rocksalt MnO in Fm-3m, #225, transition: Néel
functional: r²SCAN linear response
energy width of the spin-wave dispersion from a linear-response (LR) calculation: 46 meV

SrFe2Se4 in I4/m
functional: r²SCAN linear response
energy width of the spin-wave dispersion from a linear-response (LR) calculation: 212 meV
θ_CW (linear response): -1900 K
linear-response magnon speed: 99.9 km s⁻¹

Rb2MnCl5 in P4/mmm
functional: r²SCAN linear response
energy width of the spin-wave dispersion from a linear-response (LR) calculation: 34 meV
θ_CW (linear response): -237 K
linear-response magnon speed: 25.3 km s⁻¹

orthorhombic CaFe2Se4 in Cccm, #66
functional: r²SCAN linear response
energy width of the spin-wave dispersion from a linear-response (LR) calculation: 187 meV
θ_CW (linear response): -1600 K
linear-response magnon speed: 79.4 km s⁻¹
mean-field Néel temperature T_N from linear-response theory: 1481 K

orthorhombic ordered Rb0.5K0.5PdF3 in Pmma, #51
functional: r²SCAN linear response
energy width of the spin-wave dispersion from a linear-response (LR) calculation: 368 meV
θ_CW (linear response): -1004 K
linear-response magnon speed: 139.3 km s⁻¹

super-tetragonal BiFeO3
functional: r²SCAN linear response
energy width of the spin-wave dispersion from a linear-response (LR) calculation: 74 meV
θ_CW (linear response): -780 K
linear-response magnon speed: 29.6 km s⁻¹
lab value: BiFeO3 (R3c): highest magnon energy = 72.5 meV (at 5 K, by inelastic neutron scattering, on co-aligned single crystals)

LiNbO3-type FeScO3
functional: r²SCAN linear response
energy width of the spin-wave dispersion from a linear-response (LR) calculation: 96 meV
θ_CW (linear response): -791 K
linear-response magnon speed: 33.7 km s⁻¹

Rb5Ni2Pd3F15 in P4/mmm
functional: r²SCAN linear response
energy width of the spin-wave dispersion from a linear-response (LR) calculation: 383 meV
θ_CW (linear response): -687 K
linear-response magnon speed: 75.0 km s⁻¹
mean-field Néel temperature T_N from linear-response theory: 1030 K

La3Mn2N5 in Immm
functional: r²SCAN linear response
energy width of the spin-wave dispersion from a linear-response (LR) calculation: 125 meV
θ_CW (linear response): -1052 K
linear-response magnon speed: 50.3 km s⁻¹

CsTi2ICl4 in C2/m
functional: r²SCAN linear response
energy width of the spin-wave dispersion from a linear-response (LR) calculation: 119 meV
θ_CW (linear response): -259 K
linear-response magnon speed: 51.4 km s⁻¹

monoclinic KIr(PO4)2 in C2/m, #12
functional: r²SCAN linear response
energy width of the spin-wave dispersion from a linear-response (LR) calculation: 67 meV
θ_CW (linear response): -232 K
linear-response magnon speed: 48.0 km s⁻¹

A-site-ordered perovskite TbCu3Fe4O12
functional: r²SCAN linear response
energy width of the spin-wave dispersion from a linear-response (LR) calculation: 99 meV
θ_CW (linear response): -866 K
linear-response magnon speed: 31.0 km s⁻¹